Calculated properties

* Zr$_{3}$GeO$_{8}$ (#121), +1% strain applied along the [110] axis: PBE volume per atom 11.2 Å³/atom; vs experimental value: unstrained Zr3GeO8 (I-42m): volume = 10.91 Å³/atom (diffraction)
* HfSSe (P2/m), +1.5% biaxial strain in the (100) plane: GW (G0W0@LDA) calculated E$_{g}$ 1.10 eV
* half-Heusler TaFeSb (F-43m): WC volume per atom 17.2 Å³/atom
* Mn (#229): PBEsol B$_{0}$ 254 GPa; vs experimental value: Mn (cubic, I-43m): bulk modulus = 125 GPa (293 K, adiabatic)
* InGaAl₂N₄ (I4̄, No. 82): PET-OMAD-S (machine-learned potential) volume per atom 11.8 Å³/atom
* AlB2-type NbB$_{2}$ (#191): PET-MAD-S 1.6 (machine-learned potential) B$_{0}$ 198 GPa
* Si$_{3}$ZrO$_{8}$ (#65): PBEsol calculated E$_{g}$ 1.37 eV
* LaSi$_{2}$NbO$_{8}$ (#119), (100) in-plane biaxial strain of +2.4%, no out-of-plane cell relaxation: PBEsol (remark: doubtful: the k-points may have missed a band edge, or a crossing of bands) average electron effective mass 2.69 m0
* In$_{4}$Se$_{3}$ (#166), same cell size and shape as Bi$_{4}$Se$_{3}$: rev-vdW-DF2 density of states within about 0.2 eV of the Fermi energy 0.439 states/eV per atom
* In$_{2}$Ga$_{3}$PAs$_{4}$ (#160), P = 4 GPa: PET-MAD-S 1.6+D3(BJ) (machine-learned potential) volume per atom 22.8 Å³/atom
* RuPBr (#187), P = 1.5 GPa: rVV10 density of states within about 0.2 eV of the Fermi energy 0.607 states/eV per atom, DOS spin polarization near E$_{F}$ 11.97 %, maximum site-projected spin moment 2.734 μB
* AgLiSb$_{2}$F$_{12}$ (#166), P = 7.5 GPa: PBE volume per atom 15.5 Å³/atom